C1 Ga1 K1 (space group No. 194) / HSEsol / volume 17.6 Å³/atom
Cr1 Ga2 Se4 (space group No. 164), lattice parameters set to CrGa<sub>2</sub>S<sub>4</sub> values / LDA+U / density of states within about 0.2 eV of the Fermi level 0.349 states/eV per atom / spin polarisation near the Fermi level 70.95 % / largest spin moment on one atom 3.612 μB
Ag3Cu (space group I4/mmm), on the lattice of Pd3Cu / LDA / density of states within about 0.2 eV of the Fermi level 0.248 states/eV per atom / mean Fermi velocity 13.07 10⁵ m/s
rock-salt sodium bromide (space group No. 225), at 3 gigapascals / GW (G0W0 from PBEsol) / theoretical band gap 7.03 eV; vs measured: NaBr (Fm-3m) at ambient pressure: band gap = 7.1 eV
Al5P3As2 (space group Imm2) / r²SCAN / lattice constant a 3.928 Å / lattice constant b 19.63 Å / lattice constant c 5.550 Å / density 2.931 g/cm³ / mean distance to the nearest neighbour 2.387 Å
Cd2 Ga1 Li1 Te4 (space group No. 121), at 6 gigapascals / r²SCAN / theoretical smallest direct gap 2.175 eV
B1 lithium hydride / PET-OMAD-S (machine-learned potential) / longitudinal speed of sound in a polycrystal 10.17 km/s / transverse speed of sound in a polycrystal 6.667 km/s / elastic Debye temperature 1096 K; vs measured: longitudinal speed of sound = 10.15 km/s (polycrystal, 298 K, 7Li isotope, Voigt average of single-crystal constants, ultrasound), transverse speed of sound = 6.75 km/s (polycrystal, 298 K, 7Li isotope, ultrasound), Debye temperature = 953 K (0 to 300 K, calorimetric, 7Li isotope, average over 0-300 K)
purple plague (AuAl<sub>2</sub>), under biaxial strain of +2.4% in the (001) plane / r²SCAN-L / density of states within about 0.2 eV of the Fermi level 0.311 states/eV per atom / mean Fermi velocity 10.42 10⁵ m/s / energy relative to the unstrained cell 7.094 meV/atom / mean in-plane stress, positive in tension 2.766 GPa
Cu1 Mg2 Si2 (space group No. 127) / PET-OMAD-S (machine-learned potential) / lowest optical phonon at the zone centre (negative if imaginary) 48.50 cm⁻¹
Ge1 Na1 Sb1 (space group No. 186), +2% equibiaxial strain in (0001), other strain components zero / GGA-PBEsol (remark: without LO-TO splitting) / top optical phonon 209 cm-1
IGZO (space group No. 160), under biaxial strain of -0.5% in the (10-10) plane / SOGGA11 / volume 12.0 Å³/atom
GaAlNP (space group R3m), -1% biaxial strain in the (0001) plane / HSE06 / energy relative to the unstrained cell 2.376 meV/atom / mean in-plane stress, positive in tension -2.461 GPa
Cd1 Mg1 P4 Sn2 (space group No. 82) / r²SCAN+SOC / mean electron mass 0.12 m_e
Al2 In3 N2 P3 (space group No. 160), +1.2% uniaxial deformation along [1-100] / PET-OMAD-S (machine-learned potential) (remark: without LO-TO splitting) / top optical phonon 689 cm-1
pyrochlore-type scandium disilicate, at 2 gigapascals / rigid-ion Morse (force field) / lowest optical phonon at the zone centre (negative if imaginary) -74.62 cm⁻¹
Au2 Ga2 Se3 Te1 (space group No. 5) / HSE06 / hole mass (harmonic mean over directions) 0.171 m_e